DFT results

According to GGA-PBEsol, ordered Bi2P2Te1.5S1.5 (P2/m) has a volume of 25 Å³ per atom.
According to PET-OMat-S (machine-learned potential), Si2GeN4 (P21/m) has an energy of mixing from Si3N4 and Ge3N4 in the P63/m structure of 8.018 meV/atom.
At the GGA-PBE level, the (110) face of PbRuFe2 (Fm-3m) (6.5 Å film) shows a density of states within about 0.2 eV of the Fermi level of 1.146 states/eV per atom, a spin polarisation near the Fermi level of -43.77 % and a largest spin moment on one atom of 2.794 μB.
As measured, Cr2MnO4 (Fd-3m) has a band gap of 2.5 eV (single crystal, 10 K, optical conductivity onset from reflectivity). At the HSE level, Cr2MnO4 (F-43m) shows a theoretical widest gap near the Fermi level of 3.717 eV, a theoretical gap between filled and empty levels of 3.717 eV and a largest spin moment on one atom of 4.006 μB.
According to r²SCAN, Ge_Si (site 2 of 2) in ordered Co2Hf0.5Zr0.5Si2 (P4/mmm) (25% Ge) has a lattice constant a of 3.725 Å, a lattice constant c of 9.676 Å, a mean distance from the doped site to its 5 nearest neighbours of 2.305 Å and a change in volume per atom of 2.006 %.
According to GGA-PBE, Cd_Mg in B2 AgMg (Pm-3m) (1 in 16) has a lattice constant a of 3.336 Å, a mean distance from the doped site to its 8 nearest neighbours of 2.929 Å and a change in volume per atom of 0.256 %.
Experiment gives Fe (δ, Im-3m) a mean surface energy of 2.08 J/m² (solid at melting point). According to GGA-PBEsol, the (001) surface of bcc Fe (Im-3m) (4.2 Å film) has a surface energy of 3.0 J/m².
According to PBE+D3(BJ), ordered Zr0.5Ti0.5Se2 (P2/m) has a lattice constant a of 5.926 Å, a lattice constant b of 3.613 Å, a lattice constant c of 6.265 Å, a density of 5.633 g/cm³, a mean distance to the nearest neighbour of 2.585 Å and a β of the conventional cell of 90.09 °.
According to GGA-PBEsol, the (11-20) surface of In5P3AsSb (R3m) (8.7 Å film) has an ionization potential of 4.9 eV.
At the r²SCAN level, V_Si[0] in β-Si3N4 (P6_3/m) (28-atom cell, Si-rich) (remark: doubtful: it includes the strain energy of another functional's geometry) shows a formation energy of 12.1 eV.
At the PBE+D3 level, the (11-20) face of LaRbO2 (R-3m) (5.6 Å film) shows an ionization potential of 2.7 eV.
According to PET-OMat-S (machine-learned potential), La4MnFe3Si4 (I-42m) has a bulk modulus of 65 GPa.